Computed values

Sc2RhIn (Fm-3m) by r²SCAN -> modulus of rigidity 31 GPa, tensile modulus 85 GPa
triclinic copper zinc tungsten oxide CuZnW₂O₈ (P1) by HSE06, on the structure from r2SCAN -> ε_inf 4.70
monoclinic InAsTe₃ (P2₁/m) by r2SCAN+rVV10 -> total magnetic moment per atom 0.0 μ_B/atom
orthorhombic cesium erbium cadmium telluride CsErCdTe₃ (Cmcm) by HSE06 (remark: 4f levels left out) -> calculated energy band gap 2.2 eV
gamma-Zn3(PO4)2 (P21/c) by r²SCAN -> cell volume per atom 12 Å^3/atom [expt.: Zn3(PO4)2 (C2/c): volume = 12.80 Å³/atom (diffraction)]
orthorhombic Y₂FeCo₂ intermetallic (Cmce) by r²SCAN -> cell volume per atom 18 Å^3/atom
tetragonal copper indium gallium sulfide Cu₂InGaS₄(110) slab (I4̄) by r²SCAN -> surface energy 0.7 J/m²
orthorhombic lithium lanthanum nickel oxide LiLa₄NiO₈ (Cmmm) by r2SCAN+U -> mass density 6.85 g/cm3, energy relative to the most stable decomposition products -37 meV atom⁻¹
SrMg3Ga (P21/m) by r²SCAN -> bulk modulus B0 35 GPa
monoclinic strontium iron tantalum oxide Sr₂FeTaO₆(010) slab (P2₁/c) by r²SCAN -> surface energy 1.3 J/m²
cubic ordered Cd₀.₇₅Zn₀.₂₅S (P4̄3m) by HSEsol -> ε_inf 5.31, wavenumber of the lowest optical phonon at the Γ point 58 cm-1, maximum zone-center phonon frequency with LO-TO splitting 318 cm-1
SrZn2O3 (Immm) by Boltzmann equation in r2SCAN -> coherence fraction κC/(κP + κC) at 300 K from r2SCAN BTE calculations 9.79 %, lattice thermal conductivity anisotropy ratio κ_max/κ_min at 300 K (BTE, r2SCAN) 1.21, lattice thermal conductivity along the least conductive direction at 300 K (r2SCAN) 4.09 W/(m K), average phonon broadening relative to mode frequency at 300 K from the BTE with the r2SCAN functional 5.04 %, lattice thermal conductivity (κxx + κyy + κzz)/3 at 300 K (r2SCAN, BTE) 4.52 W/(m K)
ScGa2 (Cmmm) by r²SCAN -> cell volume per atom 18 Å^3/atom [expt.: ScGa2 (Imma): volume = 18.06 Å³/atom (diffraction)]
Mg2GeS4 (I-4) by r²SCAN -> mass density 2.59 g/cm3, energy relative to the most stable decomposition products 87 meV atom⁻¹, E_coh per atom 3.80 eV atom⁻¹
orthorhombic scandium ruthenium phosphide ScRuP (Pnma) by r²SCAN -> mass density 6.52 g/cm3, energy relative to the most stable decomposition products 57 meV atom⁻¹, E_coh per atom 5.80 eV atom⁻¹, density of states at the Fermi energy 0.33 per eV per atom
PbTi2O6 (Pbcn) by r2SCANh, of the electrons alone, at long wavelengths -> birefringence 0.138, index of refraction 2.451
rhombohedral CaTiV(PO₄)₃ (R3c) by r2SCAN+U -> modulus of rigidity 60 GPa, tensile modulus 156 GPa
Nb3Mo3Al2 (Pmm2), spin-orbit: if heavy by phonons alone in r2SCAN, at 300 K -> intrinsic (phonon-limited) resistivity ρe-ph at T = 300 K (r²SCAN plus SOC correction, if any) 110.77 uOhm cm, electron MFP at 300 K (r²SCAN, incl. SOC correction if any) 1.5 nm
Y2TeS2 (P-3m1) by Boltzmann equation in r2SCAN+rVV10 -> coherence fraction κC/(κP + κC) at 300 K from r2SCAN BTE calculations 3.00 %, lattice thermal conductivity anisotropy ratio κ_max/κ_min at 300 K (BTE, r2SCAN) 1.23, lowest directional κL at 300 K (r2SCAN, phonon BTE) 3.10 W/(m K), average phonon broadening relative to mode frequency at 300 K from the BTE with the r2SCAN functional 1.90 %, average lattice thermal conductivity at 300 K (r2SCAN+rVV10) 3.33 W/(m K)
NiZnAl4 (I4/mcm), (110) surface, no spin by r²SCAN -> surface energy 1.2 J/m²
tetragonal MgGeAs₂ (I4̄2d) by r²SCAN -> mass density 4.14 g/cm3, energy relative to the most stable decomposition products 8 meV atom⁻¹
orthorhombic Cr2Mo3O12 (Pbcn) by r2SCAN+U, with HSE06's ε∞ -> maximum zone-center phonon frequency with LO-TO splitting 1013 cm-1, Δn(0) 0.124
VFe (Pm-3m) by r²SCAN -> total magnetic moment per atom 0.4 μ_B/atom [expt.: saturation moment per atom = 0.49 μB (CuZn type, 0 K, ordered state)]
tetragonal ZrCuSiAs (P4/nmm) by phonons alone in r2SCAN, at 300 K -> electron MFP at 300 K (r²SCAN, incl. SOC correction if any) 18.5 nm, intrinsic (phonon-limited) resistivity ρe-ph at T = 300 K (r²SCAN plus SOC correction, if any) 17.58 uOhm cm